DFT results

crystal, symmetry, system, functional, remark, result, lab value
hexagonal vanadium monoselenide, P63/mmc, (10-10) in-plane biaxial strain of +1.2%, LDA+SOC, not the ground state, "density of states within about 0.2 eV of the Fermi level 1.294 states/eV per atom; largest spin moment on one atom 2.109 μB; largest orbital moment on one atom, in size 0.045 μB", -
Sr2LaTaO6, C2/m, -3% biaxial strain in the (001) plane, hybrid DFT (HSE06), -, volume 14.7 Å³/atom, -
rhombohedral Ru2PtAl4, R-3m, -, optB86b-vdW, -, energy of formation -0.63 eV/atom, -
tetragonal bismuth(III) arsenate, I41/amd, -, AM05, -, volume 14.5 Å³/atom, BiAsO4 (P21/c): volume 13.35 Å³/atom (diffraction)
monoclinic ordered GeTe0.2Se0.8, C2/m, under an applied pressure of 3 GPa, DFT (r2SCAN), -, volume 22.0 Å³/atom, -
tetrataenite (FeNi), -, "[001] axis strained by +2.4%, remaining dimensions unchanged", PBEsol+DMFT, -, largest lasting moment of a d shell in the paramagnet 2.147 μB; largest instantaneous moment of a d shell 2.539 μB, -
trigonal Ca2CN2H2, P-3m1, -, AM05, -, hole mass (harmonic mean over directions) 1.423 m_e; elastic constant C11 92.40 GPa; elastic constant C12 28.87 GPa; elastic constant C13 39.14 GPa; elastic constant C33 125.1 GPa, -
rhombohedral Pb5Si8C, R3m, using the Sn5Si8C cell parameters, r2SCAN+rVV10, -, calculated band gap 0.00 eV, -
trigonal Mg4PbSiO8, P3m1, -, WC, -, calculated band gap 2.07 eV, -
rhombohedral Pb4Sn3Te7, R3m, "ε_biax = -3.6% in the (0001) plane, all other strains zero", DFT (PBEsol), -, "energy relative to the unstrained cell 28.88 meV/atom; mean in-plane stress, positive in tension -4.198 GPa", -
tetragonal Pt8Cu, I4/mmm, -, r2SCAN+SOC, -, volume 14.9 Å³/atom, -
AuGe4BiSb4, P2, at 3 GPa, DFT (r2SCAN), -, density of states within about 0.2 eV of the Fermi level 0.432 states/eV per atom, -
La2ScFeO6, P-6m2, -, DFT (PBEsol), -, volume 17.8 Å³/atom, -
VSSe, Cm, -, rev-vdW-DF2, -, energy of formation -0.88 eV/atom, -
NaLiTa2O6, R3, R3 order with 46% unlike pairs, DFT (r2SCAN), -, volume 12.0 Å³/atom, -
TaMo6Cr, Cmmm, -, DFT (r2SCAN), -, elastic Debye temperature 436.1 K, -
trigonal SnReMoS6, P3m1, -, r2SCAN+rVV10, -, density 5.598 g/cm³; mean distance to the nearest neighbour 2.458 Å; lattice constant a 3.428 Å; lattice constant c 17.30 Å; mean distance from the Re site to its 6 nearest neighbours 2.412 Å, -
orthorhombic BaPdSn2, Cmcm, -, rev-vdW-DF2, -, density of states within about 0.2 eV of the Fermi level 0.555 states/eV per atom, -
monoclinic ordered CuInTe1.5S0.5, C2, -, GW (G0W0@HSE06), -, calculated smallest direct gap 0.976 eV, -
tetragonal LiIn3P2Te2, P-4m2, -, DFT (r2SCAN), -, energy of formation -0.56 eV/atom, -
MnPt7, I4/mmm, -, DFT (PBEsol), -, density 19.98 g/cm³; mean distance to the nearest neighbour 2.724 Å; lattice constant a 3.891 Å; lattice constant c 15.60 Å; mean distance from the Pt site to its 8 nearest neighbours 2.737 Å, -
4H-Ag, P63/mmc, +2% uniaxial strain along [11-20], DFT (LDA), -, "density of states within about 0.2 eV of the Fermi level 0.279 states/eV per atom; mean Fermi velocity 13.55 10⁵ m/s; energy relative to the unstrained cell 1.633 meV/atom; uniaxial stress, positive in tension 1.467 GPa", -
rhombohedral Ga5NAs3P, R3m, -, BEEF-vdW, -, energy of formation -0.20 eV/atom, -
rhombohedral NaBrF2, R-3m, (0001) in-plane biaxial strain of -1.2%, rSCAN, -, volume 17.7 Å³/atom, -
trigonal VPt3Se6Te2, P3m1, -1% [11-20] uniaxial strain, HSE06+D3(BJ), -, calculated band gap 0.00 eV, -
MnN2Se2, P-3m1, +3% biaxial strain in the (0001) plane, DFT (LDA), -, net moment 0.58 μB/atom, -
monoclinic ordered ZrMoSi0.25Ge0.75, Pm, -, PET-OMAD-S (machine-learned potential), -, bulk modulus 167 GPa, -
La4Ni6Rh2SiGe7, I-42m, -, DFT (r2SCAN), -, bulk modulus 125 GPa, -
hexagonal Mo3GaC2, P63/mmc, -, DFT (PBEsol), -, energy of formation -0.10 eV/atom, -
hexagonal NbAu2, P6/mmm, (0001) in-plane biaxial strain of +3%, revTPSS, -, volume 17.7 Å³/atom, unstrained NbAu2 (P6/mmm): volume 16.69 Å³/atom (diffraction)
BaCdNH, P63mc, -, DFT (PBEsol), doubtful: two programs disagree under PBEsol, calculated band gap 1.01 eV, -
trigonal ordered W0.5Mo0.5O3, P3m1, -, DFT (LDA), doubtful: it includes the strain energy of another functional's geometry, energy of formation -2.37 eV/atom, -